Calculated properties

formula & space group & system & theory & remark & result & expt. \\
\hline
ordered Mg$_{0.5}$Zn$_{0.5}$SiO$_{3}$ & R3 & In$_{\mathrm{Mg}}$ defect, 1 in 4 & AM05 & doubtful: it includes the strain energy of another functional's geometry & energy of substitution 5.8 eV & - \\
MgGeN2 & R-3m & (10-10) surface, 4.3 Å film & DFT-PBEsol & - & γ$_{surf}$ 2.4 J m⁻² & - \\
ordered NaMgSb$_{0.75}$P$_{0.25}$ & Cm & neutral V$_{\mathrm{Na}}$ defect (site 4 of 4), 48-atom cell & revPBE & - & computed widest band gap in the vicinity of the Fermi level 0.746 eV; computed highest occupied to lowest unoccupied eigenvalue gap 0.000 eV & - \\
NaYS2 & R-3m & (11-20) surface, 4.0 Å film & DFT-r2SCAN & - & average distance from each atom to its closest neighbor 2.608 Å; vertical distance between the film's topmost and bottommost nuclei 2.145 Å; shortest interatomic distance 2.562 Å & - \\
Pt$_{5}$ZnP & P4/mmm & neutral Zn$_{\mathrm{P}}$ defect, 28-atom cell, from the pure elements & PET-MAD-S 1.6 (machine-learned potential) & - & E$_{f}$ 1.2 eV & - \\
ordered AlP$_{0.2}$As$_{0.8}$(100) & Imm2 & 8.0 Å film & DFT (LDA) & - & EA 4.5 eV & - \\
Co$_{2}$Cu & I4/mmm & - & RPBE & - & DOS within ~0.4 eV of E$_{F}$ 0.968 states/eV per atom; spin polarization near the Fermi level -65.35 %; largest on-site spin moment 1.623 Bohr magnetons & - \\
Sr$_{2}$TiNbO$_{6}$ & P4/mmm & - & DFT (LDA) & - & length of lattice vector a 5.542 Å; c 3.930 Å & - \\
TaSnSe$_{4}$ & P2/m & 2D slab, 2 layers & DFT (LDA) & - & WF 5.6 eV & - \\
ordered Sc$_{0.5}$Ga$_{0.5}$N(11$\bar{2}$0) & P3m1 & 6.7 Å film & DFT-PBE & - & γ$_{surf}$ 1.3 J m⁻² & - \\
pyrolusite (manganese dioxide) & - & (100) face, 8.9 Å film & DFT-PBE & not the ground state; doubtful & spin polarization near the Fermi level 99.81 % & - \\
LaRu2P2 & I4/mmm & (101) surface, 11.3 Å film & MACE-MPA-0 (machine-learned potential) & - & γ$_{surf}$ 1.3 J m⁻² & - \\
bismuth telluride chloride (BiTeCl) & P6$_{3}$mc & 2D slab, 4 layers & PBE+D3(BJ) & - & cleaving energy 0.4 J m⁻² & - \\
silicon carbide (SiC) & Cm & B$_{\mathrm{C}}$ defect (next to 2 C and 2 Si), 1 in 15 & DFT (LDA) & - & energy of substitution -2.0 eV & - \\
delafossite PdCoO$_{2}$ & - & - & PW91 & doubtful & DOS within ~0.2 eV of E$_{F}$ 0.234 states/eV per atom & - \\
platinum (Pt) & Fm$\bar{3}$m & - & PW91 & - & DOS within ~0.4 eV of E$_{F}$ 1.563 states/eV per atom; isotropic shear modulus μ (Hill approximation) 52.46 GPa; Young's modulus (Voigt–Reuss–Hill average) 147.0 GPa; elastic stiffness constant C$_{11}$ 303.2 GPa; elastic stiffness constant C$_{12}$ 219.5 GPa; elastic stiffness constant C$_{44}$ 60.97 GPa & shear modulus 64 GPa (approximate, sample dependent), Young's modulus 168 GPa (isotropic), C11 346.7 GPa (fcc, 298 K), C12 250 GPa (single crystal), C44 76 GPa (fcc) \\
ordered Hf$_{0.75}$Zr$_{0.25}$S$_{2}$ & - & 2D slab & DFT-PBEsol & - & IP 6.4 eV & - \\
Mo6TlSe8 & R-3 & Br substituting for Se (3-fold site), 1 in 16 & DFT-PBEsol & - & DOS within ~0.4 eV of E$_{F}$ 0.482 states/eV per atom & - \\
Ba$_{2}$MnMoO$_{6}$ & I4/mmm & neutral V$_{\mathrm{Ba}}$ defect, 30-atom cell & DFT-PBE & doubtful & largest on-site spin moment 4.127 Bohr magnetons & - \\
ordered Zr$_{0.5}$Ti$_{0.5}$Si(100) & Pmn2$_{1}$ & 5.5 Å film & DFT-PBEsol & - & DOS within ~0.2 eV of E$_{F}$ 0.551 states/eV per atom & - \\
Zn$_{2}$VAsO$_{7}$ & Cm & N$_{\mathrm{O}}$ defect (site 3 of 5), 1 in 21 & DFT-PBE & doubtful: it includes the strain energy of another functional's geometry & energy of substitution 4.4 eV & - \\
L10 NiFe & - & - & DFT-PBEsol & - & magnetic moment 1.6 μB per atom & Fe0.5Ni0.5 (alloy, Fm-3m): saturation moment per atom 1.65 μB (magnetisation) \\
CaC2 & I4/mmm & - & DFT-r2SCAN & - & length of lattice vector a 3.866 Å; c 6.393 Å & a = 3.88, c = 6.38 Å (C11) \\
orthorhombic nickel germanide(001) & - & 5.7 Å film & DFT (LDA) & - & DOS within ~0.2 eV of E$_{F}$ 0.554 states/eV per atom & - \\
Ba$_{4}$Nb$_{2}$O$_{9}$ & P6$_{3}$/m & La$_{\mathrm{Ba}}$ defect (site 3 of 3), 1 in 8 & DFT (LDA) & doubtful & total spin magnetic moment of the cell 0.006 Bohr magnetons; largest on-site spin moment 0.001 Bohr magnetons & - \\
PbSi2C3 & P63mc & B substituting for C (next to 1 Si), 1 in 18 & DFT-r2SCAN & doubtful & total spin magnetic moment of the cell 0.235 Bohr magnetons; largest on-site spin moment 0.035 Bohr magnetons & - \\
Sb$_{2}$SeTe$_{2}$ & - & 2D slab & DFT-r2SCAN & doubtful & IP 5.6 eV & - \\
aluminum monoselenide (AlSe) & C2/m & 2D slab, 4 layers & PBEsol+D3(BJ) & - & conduction-band effective mass 0.37 m_e & - \\
stishovite (silicon dioxide) & P4$_{2}$/mnm & (110) face, 5.9 Å film & DFT-PBEsol & - & IP 8.2 eV & SiO2 (amorphous): ionisation energy 9.4 eV \\
CaMg$_{2}$Sb$_{2}$(0001) & P$\bar{3}$m1 & 22.7 Å film & RPBE & - & computed minimum direct band gap 1.629 eV & - \\
TiRuO$_{4}$ & Cmmm & - & DFT-PBE & - & magnetic moment 0.2 μB per atom & - \\
Li$_{3}$NbS$_{4}$ & P$\bar{4}$3m & Ag$_{\mathrm{Li}}$ defect, 1 in 12 & MACE-MPA-0 (machine-learned potential) & - & energy of substitution 1.8 eV & - \\